Q: What does PET-MAD-S 1.6 (machine-learned potential) give for Mg2LaYSc2Pt4 (C222)?
A: The cell volume per atom is 21.3 Å³/atom.

Task: estimate the SevenNet-l3i5+D3(BJ) (machine-learned potential) result for CdZn<sub>3</sub>S<sub>3</sub>Se (Pmm2, No. 25).
Answer: cell volume per atom 21.6 Å³/atom

Experimentally, LaBO3 (P21/m) has a volume of 12.86 Å³/atom (diffraction).
Q: What does PET-OMAD-S (machine-learned potential) give for H-LaBO3 (P21/m)?
A: The cell volume per atom is 13.2 Å³/atom.

Q: What does DFT-PBEsol give for Eu<sub>3</sub>MgSe<sub>2</sub>Te<sub>2</sub> (R3m, No. 160)?
A: The cell volume per atom is 28.0 Å³/atom.

Q: What does r2SCAN+D3(BJ) give for AlGaSnI<sub>6</sub> (R3, No. 146)?
A: The cell volume per atom is 41.0 Å³/atom.

Task: estimate the PET-OMAD-S (machine-learned potential) result for MgHgS<sub>2</sub> (P-4m2, No. 115).
Answer: cell volume per atom 23.8 Å³/atom

Task: estimate the HSE06+D3(BJ) result for Hf2Zr2Se3S2Te3 (Pm).
Answer: cell volume per atom 25.2 Å³/atom

Task: estimate the DFT-PBEsol result for InPS<sub>3</sub>Se (P1, No. 1) (uniaxially strained by +1.5% along [001]).
Answer: cell volume per atom 24.9 Å³/atom